* Tl2Ag2SnS4 (space group Ibam, #72): DFT (r2SCAN) energy of formation -0.39 eV/atom
* MnCoGe (space group P4/nmm, #129): DFT (PBE) energy of formation -0.13 eV/atom
* Rb3TlSi2F12 (space group P-4m2, #115): DFT (PBE) density 3.82 g/cm³, energy above competing phases 0 meV/atom, cohesive energy 4.54 eV/atom
* HgPd2F6 (space group R3): DFT (r2SCAN) largest atomic moment 1.30 μB, magnetisation 0.00 T, lead of parallel spins over the best other order -182 meV per magnetic atom
* CsCrS2 (space group P-1, #2): hybrid DFT (HSE06) calculated least direct gap 1.49 eV
* SrSb2O4 (space group C2, #5): r2SCAN+rVV10 net moment 0.00 μB/atom
* Mg2SbSeI5 (space group Cm, #8): rev-vdW-DF2 energy of formation -0.80 eV/atom
* LaIrGe3 (space group I4mm, #107): DFT (r2SCAN) bulk modulus 112 GPa
* K3P7 (space group P31m, #157): DFT (r2SCAN) net moment 0.00 μB/atom
* Sr5Ti2O9 (space group I4/mmm): DFT (r2SCAN) density 4.97 g/cm³, energy above competing phases 10 meV/atom, cohesive energy 6.02 eV/atom
* B1 magnesium selenide: r2SCAN, on the structure from r2SCANh, of the electrons alone, at long wavelengths refractive index in r2SCAN 2.399, birefringence in r2SCAN 0.000; vs measured: refractive index = 2.44 (rock salt, at 589 nm)
* iron antimonate (space group Cm, #8): r2SCAN+U net moment 0.28 μB/atom
* rubidium hexabromoantimonate(IV) (space group Fm-3m, #225): r2SCAN+rVV10 calculated band gap 0.00 eV
* Hg2GeSe4 (space group I-4, #82): DD-r2SCANH with spin-orbit coupling excess of the least direct gap over the band gap by DD-r2SCANH 0.00 eV
* erbium orthovanadate (space group I4_1/amd, #141): DFT (r2SCAN) volume 12.9 Å³/atom; vs measured: volume = 13.17 Å³/atom (diffraction)
* Fe2(OH)F5 (space group C2): r2SCAN+U largest altermagnetic splitting 0.22 eV, mean altermagnetic splitting 0.038 eV, lead of the best altermagnetic order over the best other 47.8 meV per magnetic atom
* Rb2MnCl6 (space group Fm-3m, #225): r2SCAN+U density 2.98 g/cm³, energy above competing phases -31 meV/atom
* Tl2PbTe2 (space group Cm, #8): r2SCAN+rVV10 volume 33.5 Å³/atom
* monoclinic hafnium oxide: DFT (r2SCAN) calculated least direct gap 4.66 eV; vs measured: smallest direct gap = 5.61 eV (monoclinic, powder, 300 K, diffuse reflectance)
* thulium oxysulfide (space group P-3m1, #164): DFT (PBE) shear modulus 70 GPa, Young's modulus 178 GPa
* NpAsS (space group P2_1/m, #11): DFT (r2SCAN) (remark: the magnetic order is undecided) largest atomic moment 3.63 μB, magnetisation 0.70 T, size of the spin polarisation at Fermi level 53 %, lead of parallel spins over the best other order 3 meV per magnetic atom
* cesium tetrachlorochromate(II) (space group Cmce, #64): PBE+U volume 34.2 Å³/atom
* Hf3Ni20Si6 (space group Fm-3m, #225): DFT (r2SCAN) density 9.00 g/cm³, cohesive energy 5.33 eV/atom, states at Fermi level 0.237 per eV per atom
* CsPbLuF6 (space group C2/c): DFT (PBE) density 6.08 g/cm³, energy above competing phases 45 meV/atom, cohesive energy 4.81 eV/atom
* Ba2Pd4GaSn (space group P2_1/m, #11): r2SCAN+rVV10 density 8.24 g/cm³, energy above competing phases 64 meV/atom, cohesive energy 4.29 eV/atom, states at Fermi level 0.46 per eV per atom
* YMn2Ir4Si2 (space group I4/mmm): DFT (r2SCAN) volume 15.4 Å³/atom
* AgHgSI (space group Pna2_1, #33): r2SCAN+rVV10 calculated least direct gap 1.80 eV
* HfCo3B2 (space group Cmmm, #65), no spin: DFT (PBE) density 10.22 g/cm³, cohesive energy 6.25 eV/atom, states at Fermi level 0.45 per eV per atom
* Sr2TaO3(BO3) (space group P2_1/m, #11): DFT (r2SCAN) net moment 0.00 μB/atom
* K3Sc3Zr2O10 (space group Ama2, #40): r2SCAN+rVV10 energy of formation -3.32 eV/atom
* RhPd2Be2 (space group I4/mmm, #139): DFT (PBEsol) logarithmic mean energy of the phonons that couple 19.6 meV, product of λ and the phonons' mean square energy 236 meV²
* ZrCu4Cd (space group F-43m, #216): DFT (r2SCAN) density 8.86 g/cm³, energy above competing phases -31 meV/atom, cohesive energy 3.89 eV/atom, states at Fermi level 0.15 per eV per atom